Simulation summary

With HSE, we obtain for a (100)-oriented surface of tetragonal Ti-Ni-Al compound Ti2NiAl [I4/mmm, No. 139] (6.2 Å film) a work function of 4.11 eV.
With PET-OMAD-S (machine-learned potential), we obtain for a neutral Te-on-Ge antisite in PtGeTe [Pca21] (24-atom cell, from the pure elements) a formation energy E_f of 0.89 eV.
Calculations on NaCl-type gallium(II) telluride with GGA-PBEsol yield a density of states within about 0.4 eV of the Fermi energy of 0.376 states/eV per atom.
Calculations on a (100)-oriented surface of orthorhombic zirconium cobalt silicide ZrCoSi [Pnma, No. 62] (16.0 Å film) with HSE yield a calculated energy band gap of 0.00 eV.
Calculations on a substitutional F impurity at the O site (site 5 of 7) in beta-V2BaP4O14 (1 in 28) with HSE yield a calculated HOMO-LUMO gap of 0.155 eV, a cell spin magnetic moment of 9 μB and a largest local spin magnetic moment μ_spin of 2.154 μB.
With r²SCAN, we obtain for a neutral Sc vacancy (12-fold site) in tetragonal Sc-In-Al compound Sc5InAl2 [I4/mcm, No. 140] (32-atom cell) a density of states within about 0.4 eV of the Fermi energy of 0.970 states/eV per atom.
With PET-OMat-S (machine-learned potential), we obtain for a substitutional vanadium impurity at the In site in tetragonal AIS (1 in 10) a ΔE_sub of 0.01 eV.
Calculations on monoclinic Mo3WSSe7 [Pm, No. 6] with evGW@r2SCAN yield a calculated largest spacing between adjacent energy levels near the Fermi level of 1.398 eV and a calculated HOMO-LUMO gap of 1.398 eV.
Calculations on a substitutional Ag impurity at the Au site in cubic gold nickel antimonide AuNiSb [F-43m, No. 216] (1 in 8) with rSCAN (remark: doubtful: it includes the strain energy of another functional's geometry) yield a ΔE_sub of 0.13 eV.
Experiment gives FeSn2 (I4/mcm) an ordered moment of 1.7 μB (for Fe, 5 K, magnetic structure in MAGNDATA). With HSE, we obtain for FeSn2 [I4/mcm] (remark: not the ground state) a density of states within about 0.4 eV of the Fermi energy of 0.330 states/eV per atom, a spin polarisation of the electronic states near the Fermi level of -0.41 % and a largest local spin magnetic moment μ_spin of 2.863 μB.
Calculations on a neutral Y vacancy in YScCu [P31m] (27-atom cell) with DFT-LDA yield a density of states within about 0.4 eV of the Fermi energy of 1.025 states/eV per atom.
Calculations on a (101)-oriented surface of tetragonal lanthanum chromium nitride La3Cr2N6 [I4/mmm, No. 139] (11.2 Å film) with GGA-PBEsol yield a work function of 3.54 eV.
Calculations on alpha-tantalum hemicarbide with DFT-LDA yield a density of states within about 0.4 eV of the Fermi energy of 0.302 states/eV per atom.
With rMS-RPBEl, we obtain for tetragonal Ti-Mo-Zn compound Ti3Mo2Zn [P4/mmm, No. 123] (remark: doubtful: the average over energy may be far from the value at the Fermi level itself, and can even change the other way) a density of states within about 0.2 eV of the Fermi energy of 1.157 states/eV per atom.
Calculations on a (100)-oriented surface of tetragonal Hf-Ir-In compound HfIr2In [I4/mmm, No. 139] (6.4 Å film) with HSE yield a density of states within about 0.2 eV of the Fermi energy of 0.567 states/eV per atom.
With r²SCAN, we obtain for Sc6SiS5 [C2/m] a ΔH_f of -1.95 eV per atom.
With vdW-DF-C09, we obtain for a (010)-oriented surface of orthorhombic La-Sc-Ga compound LaSc2Ga4 [Immm, No. 71] (8.3 Å film) a density of states within about 0.2 eV of the Fermi energy of 0.925 states/eV per atom.
Calculations on a (110)-oriented surface of tetragonal BaGeP2 [I-42d, No. 122] (10.2 Å film) with r²SCAN yield a CBM depth below vacuum of 2.92 eV.
With r2SCAN+rVV10, we obtain for monoclinic HPbSeBr [C2/m, No. 12] a lattice parameter along the a axis of 11.54 Å, a b-axis length of 4.338 Å and a unit cell dimension c of 9.094 Å.
Calculations on tetragonal Ti-Nb-Mo-Al compound TiNbMoAl [P4mm, No. 99] with PET-OMat-S (machine-learned potential) yield a wavenumber of the lowest-lying optical phonon at the Brillouin zone centre (negative if imaginary) of 152.3 cm^-1.
Calculations on a (100)-oriented surface of monoclinic Au-In-Sn compound Au8InSn2 [C2/m, No. 12] (14.7 Å film) with r²SCAN (remark: doubtful) yield a density of states within about 0.2 eV of the Fermi energy of 0.374 states/eV per atom.
With DFT-LDA, we obtain for a neutral H vacancy (site 2 of 2) in tetragonal cesium palladium hydride Cs2PdH4 [P42/mnm, No. 136] (28-atom cell) a cell spin magnetic moment of 1 μB and a largest local spin magnetic moment μ_spin of 0.260 μB.
Calculations on rhombohedral Sb2S2Se [R3m, No. 160] with r2SCAN+D3(BJ) yield a lattice parameter along the a axis of 3.929 Å and a unit cell dimension c of 28.12 Å.
With r²SCAN, we obtain for orthorhombic Mo-W-Pt-Ni compound Mo2WPt6Ni3 [Cmmm, No. 65] a ρ of 16.93 g/cm³, an avg. NN distance r_NN of 2.671 Å, a lattice parameter along the a axis of 3.851 Å, a b-axis length of 11.55 Å, a unit cell dimension c of 7.597 Å and an average bond length from Ni to its 12 closest atoms of 2.679 Å.